Computed values

compound, space group, measured, method, cell volume per atom [Å³/atom]
hexagonal La4AlN3, No. 194, -, r2SCAN, 21.8
hexagonal Ba7Sc6Al2O19, No. 194, volume = 15.13 Å³/atom (diffraction), r2SCAN, 15.1
triclinic CsK3Sn2Cl8, No. 1, -, r²SCAN+rVV10, 31.4
rhombohedral Ta3CuC2S2, No. 166, -, r2SCAN, 13.1